First-principles data

compound & symmetry & system & functional & remark & result & experimental value \\
\hline
trigonal Ni$_{2}$Ge$_{3}$ & #164 & - & GGA-PBE & - & electronic density of states near the Fermi level (within about 0.2 eV) 0.511 states/eV per atom & - \\
rhombohedral Cd$_{5}$S$_{3}$Se$_{2}$ & #166 & - & MACE-MPA-0 (machine-learned potential) & - & ΔH$_{f}$ -0.49 eV per atom & - \\
Si4GeC2Sn & Pm & +4.5% biaxial strain in the (100) plane, other dimensions held & SevenNet-0 (machine-learned potential) & - & total energy per atom referenced to zero strain 33.71 meV/atom; mean in-plane normal stress in the tension-positive convention 6.628 GPa & - \\
cubic mercury(II) sulfide (HgS) & #216 & with the lattice vectors of HgSe & GGA-PBEsol & without LO-TO splitting & top zone-centre optical mode 122 1/cm & HgS (F-43m): highest zone-centre phonon 177 cm⁻¹ (film, optical spectra) \\
tetragonal CsAuCl3 perovskite & I4/mmm & +2.4% uniaxial strain along [001] & HSE06@PBE & - & calculated lowest direct band-gap energy E$_{dir}$ 1.173 eV & - \\
rhombohedral NdKTe$_{2}$ & #166 & - & r²SCAN & - & calculated energy band gap 0.63 eV & - \\
hcp aluminium & #194 & under biaxial strain of -1% in the (0001) plane & PET-OMat-S (machine-learned potential) & - & V/N 16.4 Å³/atom & unstrained Al (Fm-3m): volume 16.60 Å³/atom (diffraction) \\
orthorhombic SnSiO$_{4}$ & #65 & +1.6% uniaxial deformation along [100] & r²SCAN & - & calculated energy band gap 2.83 eV & - \\